At the r2SCAN+rVV10, for the best-conducting or the mean polarisation level, In1 Ra1 Sn4 in P6/mmm, hexagonal shows an energy of the lowest plasmon for the best-conducting or the mean polarisation of 11.34 eV. According to r2SCAN+rVV10, Cs1 Sb1 Se2 in P2₁/c, monoclinic has a net magnetic moment of 0.00 μB per atom. According to DFT (r2SCAN), Nb1 Zn2 in Fd3̄m, cubic has a volume of 14.8 Å³ per atom. Experimentally, Nb1 Zn2 (P63/mmc) has a volume of 15.02 Å³/atom (diffraction). At the DFT (r2SCAN) level, As2 Cd4 K1 Pt1 in R3̄m, rhombohedral shows a density of 6.79 g/cm³, an energy above competing phases of 49 meV/atom, a cohesive energy of 2.44 eV/atom and a states at Fermi level of 0.18 per eV per atom. According to DFT (r2SCAN), SrTiN2 in P4/nmm has a holes' distance to the next band at their edge of 0.00 eV, a least vertical distance from the electrons' band to the next, near its edge of 1.65 eV and a holes' least distance to the next band, among the states near their edge of 0.00 eV. According to r2SCAN+rVV10, Cl4 Ga2 Te3 Zn2 in P1, triclinic has a volume of 29.1 Å³ per atom. At the HSE06+D3 level, potassium silver carbonate (KAgCO₃) in P6̄, hexagonal shows a calculated band gap of 3.70 eV. According to DFT (r2SCAN), LaNi4Si in Cmmm has a net magnetic moment of 0.00 μB per atom. According to DFT (r2SCAN), rubidium hexafluoroarsenate (RbAsF₆) in R3̄, rhombohedral has a density of 3.77 g/cm³ and an energy above competing phases of -259 meV/atom. According to DFT (r2SCAN), ZrZnAl2 in P4/mmm has a volume of 16.7 Å³ per atom. At the PBEsol with the coupling to phonons level, Cd1 Pt1 Sb1 in F4̄3m, cubic shows a Sommerfeld coefficient γ of 3.49 mJ/(mol K²). According to r2SCAN+D4, Ho1 I1 O4 in Pca2₁, orthorhombic (remark: without LO-TO splitting) has a highest zone-center phonon frequency of 800 cm⁻¹. According to DFT (r2SCAN), beta-sodium azide has an electronic permittivity of 2.27, a lowest optical vibration of 124 cm⁻¹, a highest vibration at Γ, with the longitudinal shift of 2273 cm⁻¹ and a frequency of Na in step with its own copies of 186 cm⁻¹. Experimentally, it has an electronic permittivity of 2.2. According to DFT (PBEsol), Po1 Sb1 in Fm3̄m, cubic has a logarithmic mean energy of the phonons that couple of 7.9 meV, a London penetration depth without defects of 24 nm, a coherence length without defects of 412 nm, a spread of the superconducting gap over the Fermi surface of 42 % and a product of λ and the phonons' mean square energy of 62 meV². According to DFT (r2SCAN), corderoite (Hg3S2Cl2) in I213 has a hole mass in the heaviest direction of 2.605 mₑ and a holes' distance to the next band at their edge of 0.06 eV. According to DFT (r2SCAN), Au1 Bi1 O2 in C2/c, monoclinic has a net magnetic moment of 0.00 μB per atom. At the r2SCAN+rVV10 level, Au1 Cs2 F1 in Cmcm, orthorhombic shows an energy above competing phases of 40 meV/atom. According to DFT (r2SCAN), La3AlC in Pm-3m has a volume of 28.4 Å³ per atom. According to hybrid DFT (HSE06), Ge1 Li8 O6 in Cm, monoclinic has a volume of 9.4 Å³ per atom. In the lab, Ge1 Li8 O6 (P63cm) shows a volume of 9.37 Å³/atom (diffraction). At the hybrid DFT (HSE06) level, Bi1 In3 O6 in R3, rhombohedral shows a calculated band gap of 2.93 eV. According to DFT (r2SCAN), beta-mercury sulfide has a volume of 26.0 Å³ per atom. Measurements on HgS (F-43m) find a volume of 25.05 Å³/atom (diffraction). At the Boltzmann equation in PET-MAD, on a structure that the potential relaxed and DFT didn't level, As2 Ge1 I2 La4 in P3̄m1, trigonal (temperature: 300) shows a mean lattice thermal conductivity at 300 K by the Boltzmann equation in a learned potential of 2.03 W/(m K), a lattice thermal conductivity in its best direction at 300 K by the Boltzmann equation in a learned potential of 2.97 W/(m K), a mean lattice thermal conductivity with one isotope of each element at 300 K by the Boltzmann equation in a learned potential of 2.04 W/(m K), a mean width of the phonons, as a share of their frequency, at 300 K by the Boltzmann equation in a learned potential of 1.3 %, a share of the lattice thermal conductivity that is tunnelling between modes at 300 K by the Boltzmann equation in a learned potential of 3 % and a share of the heat-carrying phonons' scattering that is by four-phonon collisions at 300 K by the Boltzmann equation in a learned potential of 9 %. At the DFT (PBE) level, thallium antimony sulfide (TlSbS₂) in P2₁/m, monoclinic shows a formation energy of -0.33 eV per atom. According to r2SCAN+rVV10, Ca2GaSi3 in P3m1 has a density of 3.14 g/cm³, an energy above competing phases of 37 meV/atom, a cohesive energy of 4.11 eV/atom and a states at Fermi level of 0.33 per eV per atom.